First-principles data

At the r2SCAN level, CuAl2-type iron digermanide (ε_biax = +2.4% in the (110) plane, all other strains zero) shows a total magnetic moment per atom of 0.62 μ_B/atom.
At the PBEsol level, β-tellurium trioxide (-1.6% uniaxial strain parallel to [0001]) shows a cell volume per atom of 11.8 A^3/atom. Experiment gives unstrained TeO3 (R-3c) a volume of 11.35 Å³/atom (diffraction).
At the r2SCAN level, baddeleyite-type NbNO ((010)-plane biaxial strain: +1.5%) shows a lowest optical-branch frequency at the BZ center (negative for an imaginary mode) of 153.2 cm-1, a relative permittivity εr (electronic contribution, averaged over directions) of 9.318 and a n∞ (orientational average) of 3.053.
At the LDA level, ordered In0.5Ga0.5S (space group I4/mcm) shows a cell volume per atom of 21.5 A^3/atom.
According to r2SCAN, tetragonal strontium hafnate ((001)-plane biaxial strain: +3%) has a computed electronic band gap of 4.56 eV. Measurements on unstrained SrHfO3 (cubic perovskite, Pm-3m) find a band gap of 6.1 eV.
According to PBEsol, potassium orthovanadate (K3VO4) (space group I-42m) (ε_biax = +2% in the (001) plane, all other strains zero) (remark: without LO-TO splitting) has a highest optical phonon frequency at Γ of 804 cm-1.
According to HSE06, Cs2AuCl (space group R-3m) has a cell parameter a of 5.094 angstrom, a unit-cell edge length c of 25.32 angstrom, a mass density of 4.361 g/cm3 and a mean nearest-neighbor separation of 3.583 angstrom.
At the r2SCAN level, Ni8B3C (space group P422) shows a K0 of 275 GPa.
At the MACE-MPA-0 (machine-learned potential) level, In4HgAs4S (space group R3m) shows an enthalpy of formation of -0.23 eV per atom.
According to DD-RSH-CAM, AuK5Br4 (space group C2/m) has a computed electronic band gap of 5.03 eV.
According to r2SCAN, LuYO3 (space group R32) has a lowest optical-branch frequency at the BZ center (negative for an imaginary mode) of 133.2 cm-1, a directionally averaged lattice thermal conductivity κL at room temperature of 10.68 W/m·K, a 300 K lattice thermal conductivity (LTC) transverse to the c axis of 10.93 W/m·K, a lattice thermal conductivity parallel to c (300 K) of 10.17 W/m·K and an average lattice thermal conductivity of the isotopically pure crystal at room temperature of 10.68 W/m·K.
At the PBEsol level, AgCa3 (space group P-6m2) (remark: without LO-TO splitting) shows a highest optical phonon frequency at Γ of 160 cm-1.